Computed values

We ran PBEsol on cubic lithium bismuthide (-1.2% isotropic strain within the (001) plane) and found that its hole mass (harmonic mean over directions) is 0.215 m_e, its energy relative to the unstrained cell is 0.825 meV/atom and its mean in-plane stress, positive in tension is -0.477 GPa.
When tetragonal Ga2AlSbAs2 (space group I-4m2, #119) is calculated with TPSS, the formation energy is -0.29 eV per atom.
We ran GW (G0W0@PBE) on HgZn3S4 (space group P3m1) and found that its calculated smallest direct gap is 1.445 eV.
We ran PBEsol on trigonal MgZnSSe (space group P3m1, #156) (+1.6% axial strain in the [0001] direction) and found that its lowest optical phonon at the zone centre (negative if imaginary) is 39.90 cm⁻¹, its mean electronic relative permittivity is 5.499 and its long-wavelength refractive index (mean over directions) is 2.345.
When tetragonal Nb2Se5 (space group I4/mmm, #139) is calculated with LDA, the volume is 38.2 Å³ per atom.
We ran r2SCAN on hexagonal NbVN2 (space group P-6, #174) (+3% isotropic strain within the (0001) plane) and found that its density of states within about 0.4 eV of the Fermi level is 0.176 states/eV per atom, its energy relative to the unstrained cell is 39.55 meV/atom and its mean in-plane stress, positive in tension is 20.69 GPa.
We ran MACE-MPA-0 (machine-learned potential) on rhombohedral germanium monoselenide and found that its volume is 23.5 Å³ per atom. As measured, GeSe (Pnma) has a volume of 22.91 Å³/atom (diffraction).
We ran rev-vdW-DF2 on monoclinic PtPdSe4 (space group P21/c, #14) and found that its volume is 22.3 Å³ per atom.
When trigonal In6NP3Sb2 (space group P3m1, #156) (-2.4% axial strain in the [1-100] direction) is calculated with PET-OMat-S (machine-learned potential), the energy relative to the unstrained cell is 2.628 meV/atom and the uniaxial stress, positive in tension is -1.270 GPa.
We ran PBE+D3(BJ) on Al2PAs (space group R3m) (-3.6% biaxial strain in the (11-20) plane, other dimensions held) and found that its energy relative to the unstrained cell is 36.37 meV/atom and its mean in-plane stress, positive in tension is -7.996 GPa.
We ran SevenNet-0 (machine-learned potential) on orthorhombic Ta2W3 (space group Fmmm, #69) (+2.4% isotropic strain within the (010) plane) and found that its energy relative to the unstrained cell is 11.99 meV/atom and its mean in-plane stress, positive in tension is 4.687 GPa.
We ran PBE on tetragonal TlGaBi2 (space group P-4m2, #115) and found that its mean Fermi velocity is 6.316 10⁵ m/s.
When Mo3Zr2N5 (space group R-3m) (on the lattice of Ti3Zr2N5) is calculated with LDA, the mean distance to the nearest neighbour is 2.142 Å and the mean distance from the Mo site to its 6 nearest neighbours is 2.146 Å.
When orthorhombic BaSrTiZrO6 (space group Pmmm, #47) is calculated with LDA (remark: doubtful: it includes the strain energy of another functional's geometry), the formation energy is -3.60 eV per atom.
We ran r2SCAN on BaFe2C2O7 (space group Cmcm) and found that its largest spin moment on one atom is 3.480 μB.
We ran PBE on monoclinic FeOsBi2I2 (space group P2/m, #10) and found that its density of states within about 0.2 eV of the Fermi level is 0.660 states/eV per atom, its spin polarisation near the Fermi level is -4.30 % and its largest spin moment on one atom is 0.974 μB.